{"formula": "Ta2C", "sg": "R-3m", "xc": "r2SCAN", "N(E) within ~0.2 eV of E_F [states/eV per atom]": 0.580, "average v_F [10⁵ m/s]": 3.832, "basal-plane Drude plasma energy ħω_p [eV]": 4.330, "mean ρ_0 × λ over crystal directions [10⁻¹⁶ Ω m²]": 11.21, "basal-plane ρλ [10⁻¹⁶ Ω m²]": 11.88}
{"formula": "tetragonal Ag1 Cu1 Si1 Te4 Zn1", "sg": "I-4", "xc": "HSE06", "highest Γ-point phonon frequency of the simulation cell [cm-1]": 340.3}
{"formula": "trigonal As2 Cd2 Mg1", "sg": "P-3m1", "xc": "TASK", "remark": "doubtful", "electron band mass [m_e]": 0.10}
{"formula": "tetragonal PtS (platinum(II) sulfide)", "sg": "P4_2/mmc", "case": "under uniaxial strain of +2% in the [100] direction, other dimensions fixed", "xc": "rVV10", "remark": "doubtful: the gap is so narrow that the bands may be crossed or inverted", "calculated band gap E_g [eV]": 0.12, "expt.": "unstrained PtS (P42/mmc): band gap 1.4 eV (powder, diffuse reflectance)"}